Simulation summary

With GGA-PBEsol, we obtain for SnCd2GeO6 [No. 146] (constrained to the Zn2SnGeO6 lattice) a Voigt–Reuss–Hill shear modulus of 86.85 GPa, an aggregate Young's modulus Y (VRH) of 234.8 GPa, a C11 of 448.7 GPa, a C12 of 268.8 GPa and a C13 of 191.7 GPa.
With SevenNet-0 (machine-learned potential), we obtain for SnZn2GeO6 [No. 146] (remark: without LO-TO splitting) a top zone-centre optical mode of 680 cm-1.
With LDA, we obtain for the W-Ni compound WNi [No. 123] a mean atomic volume of 12.6 Å³ per atom.
Calculations on Hf4CN3 [No. 12] with GGA-PBE yield a lattice parameter a of 10.71 Å, a lattice constant b of 3.228 Å, a lattice parameter c of 5.590 Å, a mass density of 13.41 g/cc, an average nearest-neighbour interatomic distance of 2.268 Å and a conventional unit cell angle β of 99.97 deg.
With rVV10, we obtain for GaBP2 [No. 187] an electron effective mass m* of 0.36 mₑ.
Calculations on Fe2SbTe [No. 187] (+1.6% axial strain along [0001] at fixed cross-section) with HSE06 yield a highest spin magnetic moment among all atomic sites of 2.544 Bohr magnetons.
With SevenNet-0 (machine-learned potential), we obtain for SnBaO2S [No. 123] a C44 of 33.36 GPa, an isotropic Poisson ratio (VRH) of 0.274, a longitudinal wave velocity of the polycrystalline aggregate of 5.454 km s⁻¹, a S-wave velocity of the polycrystalline material of 3.041 km s⁻¹ and a Debye temperature from elastic wave velocities of 381.9 K.
With GGA-PBEsol, we obtain for In4PAs2Sb [No. 6] (-0.75% (001) biaxial strain) a strain energy per atom of 1.214 meV atom⁻¹ and a mean in-plane stress σ∥ (positive = tensile) of -0.864 GPa.
Calculations on a 2D sheet of molybdenum selenide MoSe2 with GGA-PBE yield a valence band maximum below the vacuum level of 5.35 eV.
With GGA-PBE, we obtain for the silver indium iridium oxide AgInIr4O8 [No. 216] a calculated band gap of 0.00 eV.
With GGA-PBE, we obtain for the tantalum selenide Ta2Se5 [No. 139] a mass density of 4.492 g/cc, an average nearest-neighbour interatomic distance of 2.452 Å, a lattice parameter a of 6.845 Å, a lattice parameter c of 11.94 Å and a smallest separation between any tantalum atom and another atom of 2.404 Å.
Calculations on PbCsFBr2 [No. 123] (under uniaxial strain of -2.25% in the [110] direction) with LDA yield an electron effective mass m* of 0.20 mₑ.
Calculations on MgSnSi2O6 [No. 15] with SCAN yield a calculated band gap of 3.60 eV.
With revTPSS, we obtain for InNb2C MAX phase a mean density of states in a window of roughly ±0.2 eV centred on EF of 0.439 states/eV per atom.
With GGA-PBE, we obtain for Nowotny–Juza MgLiAs (+1.5% axial strain along [001] at fixed cross-section) (remark: without LO-TO splitting) a top zone-centre optical mode of 310 cm-1.
With SevenNet-l3i5+D3(BJ) (machine-learned potential), we obtain for the sodium zinc tantalum oxide NaZn2Ta3O10 [No. 123] (remark: without LO-TO splitting) a top zone-centre optical mode of 904 cm-1.
Calculations on AlGaB2N4 [Amm2] (-2% uniaxial strain along [001]) with GGA-PBEsol yield a mean atomic volume of 8.1 Å³ per atom.
Calculations on Pd2Pt2GeSi3 [No. 6] (under uniaxial strain of -2.25% in the [010] direction) with GGA-PBE yield a calculated band gap of 0.00 eV.
With r²SCAN+D3(BJ), we obtain for SnMoS4 [Cm] a mean distance between the tin site and the 6 closest atoms of 2.628 Å.
With GGA-PBEsol, we obtain for GeHf5N8 [No. 6] a static k value of 14.2.
Calculations on the copper sulfide Cu2S [No. 224] with GGA-PBEsol yield a mean atomic volume of 19.3 Å³ per atom. Experimentally, Cu2S (P43212) has a volume of 15.02 Å³/atom (diffraction).
With GGA-PBEsol, we obtain for Sc2GeSiO7 [No. 8] (+1.5% (001) biaxial strain) a lattice parameter a of 6.575 Å, a lattice constant b of 8.742 Å, a lattice parameter c of 4.761 Å, a mass density of 3.770 g/cc, an average nearest-neighbour interatomic distance of 1.758 Å and a shortest bond length from Ge to its first coordination sphere of 1.741 Å.
With r²SCAN+D4, we obtain for Se [No. 221] a mean atomic volume of 22.0 Å³ per atom. Experimentally, Se (P21/c) has a volume of 29.25 Å³/atom (150 K, diffraction).
Calculations on Ga2Tl2SeTe3 [No. 42] (+1% (100) biaxial strain) with GGA-PBEsol yield a largest Se–ligand distance in the first coordination shell of 2.455 Å and a strain perpendicular to the (100) plane of -0.468 %.
With r²SCAN, we obtain for příbramite (CuSbSe2) [No. 62] (remark: doubtful) an electron effective mass m* of 0.28 mₑ.
With SCAN, we obtain for Ge3Si5 [Cmm2] an enthalpy of formation of 0.02 eV/atom.
Calculations on the Ag-Al compound AgAl [No. 194] with GGA-PBE yield a mean density of states in a window of roughly ±0.2 eV centred on EF of 0.324 states/eV per atom and a ⟨vF⟩ of 8.978 10⁵ m/s.
Calculations on the Mg-Ni-Cd-Zn compound Mg2NiCd2Zn [No. 22] (under uniaxial strain of -1% in the [100] direction) with r²SCAN yield a calculated band gap of 0.00 eV.
With rSCAN, we obtain for Co3Pt2Ni3 [P-4m2] (+1.6% biaxial strain in the (001) plane, other dimensions held) a net magnetic moment μ of 1.15 Bohr magnetons per atom.
With LDA, we obtain for B2 CuPd (remark: doubtful: the average over energy may be far from the value at the Fermi level itself, and can even change the other way) a mean density of states in a window of roughly ±0.2 eV centred on EF of 0.962 states/eV per atom.
Calculations on Li4SiO4 [No. 63] (constrained to the Li4GeO4 lattice) with PBE0@PBE yield a calculated direct band gap of 7.591 eV.
With r²SCAN, we obtain for the strontium iron thallium oxide Sr2FeTl2O6 [No. 139] a highest spin magnetic moment among all atomic sites of 3.810 Bohr magnetons.